DFT results

We ran r2SCAN+rVV10 on ScHfBi (space group I4/mmm) (no spin) and found that its average volume per atom is 24 Å^3/atom. We ran HSEsol on CsSmGeSe₄ (space group P2₁2₁2₁, no. 19) and found that its average volume per atom is 31 Å^3/atom. In the lab, it shows a volume of 31.04 Å³/atom (298 K, diffraction). We ran r2SCAN on Rb₃Y(BO₃)₂ (space group Pnnm, no. 58) and found that its average volume per atom is 16 Å^3/atom. When Ra₄SnSiS₈ (space group Pmc2₁, no. 26) is calculated with r2SCAN+rVV10, the average volume per atom is 29 Å^3/atom. When Sc₆Ru₅ (space group Immm, no. 71) is calculated with r2SCAN, the average volume per atom is 18 Å^3/atom. When Ca₃CdO₄ (space group Cmmm, no. 65) is calculated with r2SCAN, the average volume per atom is 14 Å^3/atom. We ran r2SCAN on CuAu₇ (space group Fm3̄m, no. 225) and found that its average volume per atom is 17 Å^3/atom. We ran PBEsol on rock-salt NbC (space group Fm-3m) and found that its average volume per atom is 11 Å^3/atom. In the lab, it shows a volume of 11.16 Å³/atom (diffraction). When scheelite SrWO₄ is calculated with r2SCAN+rVV10, the average volume per atom is 14 Å^3/atom. We ran r2SCAN+rVV10 on tellurobismuthite (Bi₂Te₃) (no spin) and found that its average volume per atom is 35 Å^3/atom. Experiment gives Bi2Te3 (R-3m) a volume of 33.95 Å³/atom (diffraction). We ran r2SCAN on Tl2Nb3Se6 (space group P-62m) and found that its average volume per atom is 25 Å^3/atom. When Li₄TaNb₃O₁₂ (space group R3, no. 146) is calculated with r2SCAN+rVV10, the average volume per atom is 10 Å^3/atom.